compound; space group; system; method; result; lab value
lithium thiogallate (LiGaS2); No. 164; -; PBEsol; "lattice parameter a 3.524 Å; unit-cell edge length c 6.050 Å; density 3.592 g/cm^3; mean NN distance 2.500 Å; average distance from S to its 6 nearest neighbors 2.537 Å"; LiGaS2 (Pna21): density = 2.94 g/cm³ (calculated X-ray density)
Sc2InN3; Immm; -; PBE; "lattice parameter a 3.248 Å; unit-cell parameter b 4.580 Å; unit-cell edge length c 9.671 Å; density 5.696 g/cm^3; mean NN distance 2.244 Å; average distance from In to its 6 nearest neighbors 2.332 Å"; -
stannite-type copper manganese tin sulfide; -; -; PBE; "lattice parameter a 5.513 Å; unit-cell edge length c 10.89 Å; density 4.305 g/cm^3; mean NN distance 2.350 Å; average distance from S to its 4 nearest neighbors 2.379 Å"; a = 5.548, c = 10.844 Å (single crystal, 293 K, single-crystal X-ray diffraction), density = 4.343 g/cm³ (tetragonal, X-ray density)
SbBiSeTe2; -; two-dimensional (2D) nanosheet, two monolayers stacked with a 180° twist, tellurium above selenium; PBE+D3(BJ); "lattice parameter a 4.219 Å; mean NN distance 3.012 Å; vertical distance between the top and bottom atoms 17.23 Å; centre-to-centre interlayer spacing 10.05 Å"; -
ScGe2SbS5; -; two-dimensional (2D) nanosheet, parallel bilayer, S-on-S stacking; r²SCAN+rVV10; "lattice parameter a 3.801 Å; mean NN distance 2.625 Å; vertical distance between the top and bottom atoms 28.44 Å; centre-to-centre interlayer spacing 16.04 Å"; -
vacancy-ordered double perovskite cesium hexachlorotungstate(IV); No. 225; -; PBEsol; "lattice parameter a 10.14 Å; density 4.218 g/cm^3; mean NN distance 2.636 Å; average distance from Cl to the nearest atom 2.364 Å"; a = 10.245 Å (293 K, diffraction)
PtSSe; -; sheet, two layers, parallel, Se over Se; PBE+D3(BJ); "lattice parameter a 3.644 Å; mean NN distance 2.445 Å; vertical distance between the top and bottom atoms 7.413 Å; centre-to-centre interlayer spacing 4.867 Å"; -
WMoSe4; P-6m2; -; PBE+D3(BJ); "lattice parameter a 3.279 Å; unit-cell edge length c 12.76 Å; density 8.325 g/cm^3; mean NN distance 2.532 Å; average distance from Se to its 3 nearest neighbors 2.532 Å"; -
indium monoselenide (InSe); -; two-dimensional (2D) nanosheet, two monolayers in the same orientation, selenium above indium; PBE+D3(BJ); "lattice parameter a 4.018 Å; mean NN distance 2.656 Å; vertical distance between the top and bottom atoms 13.70 Å; centre-to-centre interlayer spacing 8.326 Å"; -
TiSeTe; -; two-dimensional (2D) nanosheet, two monolayers stacked with a 180° twist, selenium above tellurium; PBE+D3(BJ); "lattice parameter a 3.575 Å; mean NN distance 2.608 Å; vertical distance between the top and bottom atoms 10.22 Å; centre-to-centre interlayer spacing 6.904 Å"; -
Sb2SeTe2; -; two-dimensional (2D) nanosheet, two monolayers stacked with a 180° twist, tellurium above selenium; PBE+D3(BJ); "lattice parameter a 4.155 Å; mean NN distance 2.947 Å; vertical distance between the top and bottom atoms 18.19 Å; centre-to-centre interlayer spacing 10.90 Å"; -
BiSbS3; -; two-dimensional (2D) nanosheet, two monolayers stacked with a 180° twist, sulfur above bismuth; PBE+D3(BJ); "lattice parameter a 3.937 Å; mean NN distance 2.734 Å; vertical distance between the top and bottom atoms 15.79 Å; centre-to-centre interlayer spacing 9.225 Å"; -